Compound	Space group	System	Functional	Remark	Result	expt.
CNb$_{2}$S MAX phase	-	(11$\bar{2}$0) slab, 8.2 Å thick film	PBE+rVV10L	-	electron work function 4.1 eV	-
InN$_{2}$Sc	R$\bar{3}$m, rhombohedral	(11$\bar{2}$0) slab, 9.8 Å thick film	DFT (PBEsol)	-	surface energy γ 2.2 J m-2	-
Ge3Si5C4	Pm	-	r2SCAN meta-GGA	-	volume per atom 14 Å^3/atom	-
N$_{2}$SrZn$_{2}$	P$\bar{3}$m1, trigonal	(11$\bar{2}$0) slab, 7.1 Å thick film	r2SCAN+D4	doubtful: it includes the strain energy of another functional's geometry	surface energy γ 1.3 J m-2	-
Cu$_{2}$InO$_{4}$Sc	P$\bar{3}$m1, trigonal	(11$\bar{2}$0) slab, 4.8 Å thick film	DFT-LDA	-	valence band maximum below the vacuum level 4.6 eV	-
LaLu2YO6	Pm	-	DFT (PBEsol)	-	mean La–neighbor distance (7 nearest neighbors) 2.472 Å; mean Lu–neighbor distance (7 nearest neighbors) 2.359 Å	-
AsIn$_{2}$Sb	P3m1, trigonal	(11$\bar{2}$0) slab, 8.9 Å thick film	HSE06 hybrid DFT	-	calculated E$_{gap}$ 1.5 eV	InAs0.50Sb0.50 (alloy, zinc blende, F-43m): band gap 0.11 eV (film, 5 K, magneto-infrared transmission)
alpha-tin selenide	Pnma, orthorhombic	-	HSE06@PBE	-	calculated direct gap E$_{g}$,dir 1.085 eV	smallest direct gap 1.07 eV (orthorhombic (GeS-type, Pnma), single crystal, 20 K, photoreflectance)
InAlZnO4	R3m	(11-20) surface, 8.2 Å film	PBE+D3	-	valence band maximum below the vacuum level 6.1 eV	-
GeSi$_{3}$Ti$_{2}$	C2, monoclinic	(100) slab, 4.2 Å thick film	DFT (PBEsol)	-	average nearest-neighbor distance 2.461 Å; vertical distance between the film's topmost and bottommost nuclei 2.446 Å; shortest interatomic distance d$_{min}$ 2.406 Å	-
Al$_{2}$GaN$_{3}$	P$\bar{3}$m1, trigonal	neutral antisite Al on the N sublattice (next to 6 Al), 24-atom supercell	MS2	doubtful: the moment doesn't fit the electron count, so bands are partly filled on this k-mesh	calculated largest energy gap near the Fermi level 0.598 eV; calculated energy of the lowest unoccupied state relative to the highest occupied state 0.000 eV	Al2GaN3 (alloy, P63mc): band gap 4.87 eV (film, optical transmittance and reflectance)
AgAs$_{2}$CuTe$_{2}$	Pmn2$_{1}$, orthorhombic	Br at the Te position (next to 3 Ag and 1 As), sublattice concentration 1/8	AM05	doubtful: it includes the strain energy of another functional's geometry	substitutional energy -0.4 eV	-
HfO$_{2}$ (hafnium oxide)	Pbca, orthorhombic	(001) slab, 5.1 Å thick film	DFT (PBEsol)	doubtful: it includes the strain energy of another functional's geometry	surface energy γ 1.7 J m-2	-
TiPt8	I4/mmm	(001) surface, 7.9 Å film	rev-vdW-DF2	doubtful: it includes the strain energy of another functional's geometry	surface energy γ 2.5 J m-2	-
Si7Ge	P-43m	Ga substituting for Ge, 1 in 4	r2SCAN meta-GGA	doubtful	substitutional energy 0.5 eV	-
Al$_{3}$Cu$_{2}$In	Fmm2, orthorhombic	(110) slab, 8.6 Å thick film	DFT (PBE)	doubtful	DOS within ~0.2 eV of E$_{F}$ 0.354 states/eV per atom	-
β-gallium selenide	P6$_{3}$/mmc, hexagonal	-	HSE06@PBE	-	calculated E$_{gap}$ 1.6 eV	band gap 2.0 eV
In2GaAs3	Imm2	(100) surface, 6.4 Å film	DFT (PBE)	-	average nearest-neighbor distance 2.553 Å; vertical distance between the film's topmost and bottommost nuclei 4.821 Å; shortest interatomic distance d$_{min}$ 2.458 Å	-
Co$_{4}$Fe$_{7}$Ni$_{3}$	P4/mmm, tetragonal	Mn at the Fe position (site 1 of 4), 14.3% Mn-doped	DFT (PBE)	-	lattice parameter along the a axis 2.784 Å; c-axis length 21.07 Å; avg. dopant–NN distance (12 neighbors) 2.596 Å; relative change in mean atomic volume 1.284 %	-
CdCu$_{2}$O$_{4}$Sn	P312, trigonal	neutral missing Cu atom, 24-atom supercell	PBE+rVV10L+U	doubtful	DOS within ~0.4 eV of E$_{F}$ 0.251 states/eV per atom	-
SnS$_{2}$ (tin disulfide)	I$\bar{4}$2d, tetragonal	neutral missing S atom, supercell of 30 atoms, under tin-rich conditions	DFT (PBEsol)	doubtful: it includes the strain energy of another functional's geometry	ΔE$_{f}$ 0.6 eV	-
thortveitite-type magnesium pyroarsenate	-	P at the O position (site 2 of 3), 14.3% P-doped	DFT (PBE)	-	net magnetic moment of the simulation cell (spin only) 1.096 μB; largest local magnetic moment (spin contribution) 0.415 μB	-
AsBiInSbSeTe$_{5}$	Pm, monoclinic	-	r2SCAN+rVV10	doubtful: so small a gap may close between the k-points	calculated E$_{gap}$ 0.1 eV	-
sphalerite-type cadmium selenide	-	-	PBE+D4	-	polycrystalline Poisson's ratio ν (Hill average) 0.370; longitudinal sound velocity v$_{l}$ (polycrystalline) 3.519 km/s; transverse acoustic velocity v$_{T}$ in polycrystalline form 1.598 km/s; Debye temperature from elastic constants 174.5 K	CdSe (P63mc): Poisson's ratio 0.37, longitudinal speed of sound 3.57 km/s (single crystal, low temperature, resonant Brillouin scattering), Debye temperature 181 K; CdSe (hexagonal, class 6mm, P63mc): transverse speed of sound 1540 m/s (piezoelectrically stiffened shear mode v4D)
AlAs (aluminum arsenide)	-	-	rSCAN	-	calculated E$_{gap}$ 1.8 eV	band gap 2.16 eV (cubic, indirect)
Mg3P2	Pn-3m	(111) surface, 6.9 Å film	HSE06@PBE	-	valence band maximum below the vacuum level 4.6 eV	-
Bi$_{2}$Na$_{2}$S$_{3}$Te	Cm, monoclinic	-	DFT (PBE)	without LO-TO splitting	highest-frequency Γ mode without LO–TO splitting 225 1/cm	-
Sr4Bi2O	I4/mmm	(100) surface, 7.6 Å film	DFT (PBE)	-	electron work function 3.1 eV	-
Cu (copper)	-	(111) slab, 10.3 Å thick film	DFT (PBE)	-	DOS within ~0.2 eV of E$_{F}$ 0.313 states/eV per atom	-
BiIn$_{2}$Sb	-	(11$\bar{2}$0) surface slab, ~7 Å thick ({110} of the parent cubic lattice), outermost Bi replaced by As	HSE06 hybrid DFT	-	electron affinity (EA) 4.2 eV	-
Ni$_{4}$Pt$_{2}$Si$_{3}$	Amm2, orthorhombic	-	SevenNet-l3i5 (machine-learned potential)	-	Debye temperature from elastic constants 279.2 K	-
AlAsIn$_{2}$P$_{2}$	P3m1, trigonal	Ge at the Al position, sublattice concentration 1/4	PW91	doubtful: the moment doesn't fit the electron count, so bands are partly filled on this k-mesh	net magnetic moment of the simulation cell (spin only) 0.566 μB; largest local magnetic moment (spin contribution) 0.125 μB	-